Simulation summary

CuLaC (P4₂/mmc), (001) facet; r2SCAN meta-GGA; surface energy: 1.26 J/m2
crednerite MnCuO₂; r2SCAN+U; total magnetic moment per atom: 0.00 μ_B/atom
CaAuSn (F-43m); r2SCAN meta-GGA; average volume per atom: 26.0 A^3/atom [measured: CaAuSn (Pnma): volume 23.54 Å³/atom (diffraction)]
SrLi₂O₂ (P-3m1); r2SCAN meta-GGA; theoretical minimum vertical gap between the valence and conduction bands: 4.19 eV
LiYF4 (I41/a); r2SCAN meta-GGA; mass density: 4.00 g/cm^3; signed distance to the hull of all other phases (positive above): -10 meV atom⁻¹ [measured: density 3.98 g/cm³ (single crystal, 300 K)]
ReWAlO₈ (Cm); NEVPT2; E(⁴T_2) of Cr³⁺: 1.95 eV; ⁴A2→⁴T1(F) transition energy of Cr³⁺: 2.95 eV
CoLaRa₃O₆ (R-3c); r2SCAN meta-GGA; total magnetic moment per atom: 0.00 μ_B/atom
1.38-micron-thick (GeSi)(Si) with 2E15/cm³ doping; PBE phonon scattering with HSE06-matched bands in an energy-diffusion equation; electron drift velocity vd at breakdown: 0.836 10⁷ cm/s
ZnBiO₂Cl (P2₁/m); r2SCAN+D4; average volume per atom: 18.1 A^3/atom
CaNaAs (Pnma), Hᵢ defect; r2SCAN+rVV10, against HSE06's band edges; donor depth below Ec: 1.12 eV; Hi acceptor level above the VBM: 0.73 eV; energy separation between the deepest defect level and the nearest band edge: 0.73 eV
RuKAs (P4/nmm); r2SCAN+rVV10; formation enthalpy: -0.45 eV per atom
TbScCl6 (P42nm), (110) surface; the study of adsorption in HSE06+D4 (starting from r2SCAN+rVV10's structures); energy of adsorption of CO from the D4-corrected HSE06 hybrid functional: -0.68 eV
Bi₂B₈O₁₅ (bismuth octaborate) (P-1); r2SCAN meta-GGA; total magnetic moment per atom: 0.00 μ_B/atom
delafossite AgScO2 (R-3m); r2SCAN meta-GGA; r2SCAN-calculated ε_inf: 5.38
KI (potassium iodide) (P6₃/mmc); a fit to the RPA's screening (on r2SCAN's bands); inverse range of the dielectric screening: 1.14 Å⁻¹
Sn₂K₂S₅ (C2/c), (110) facet; HSE06, with the vacuum from r2SCAN+rVV10; IP (HSE06): 5.54 eV; HSE06 electron affinity of the most stable surface: 3.00 eV
AgBaGe (Immm); DFT (PBE); total magnetic moment per atom: 0.00 μ_B/atom
BiNiSe (P213); r2SCAN+rVV10; formation enthalpy: -0.28 eV per atom
alpha-Mg3Bi2 (P-3m1); r2SCAN meta-GGA; total magnetic moment per atom: 0.00 μ_B/atom
Ru: the Ru(0001) surface with 1 C and 3 O added, structure 8cd973; PBEsol; energy change from the start: -0.39 eV
LaClF₂ (Cmcm); r2SCAN meta-GGA; theoretical electronic band gap: 5.14 eV
CdNi₆Sb (P4/mmm); r2SCAN meta-GGA (remark: the magnetic order is undecided); largest atomic magnetic moment: 0.60 μ_B; Js: 0.00 T; absolute value of the spin polarization at EF: 0.0 %; FM stabilisation energy against the most favourable competing order: -3.7 meV per magnetic atom
Pt₃Cs₂Ge₂Si₂ (I222); r2SCAN+rVV10; total magnetic moment per atom: 0.00 μ_B/atom
PtScLa (I4/mmm); BEEF-vdW; total magnetic moment per atom: 0.00 μ_B/atom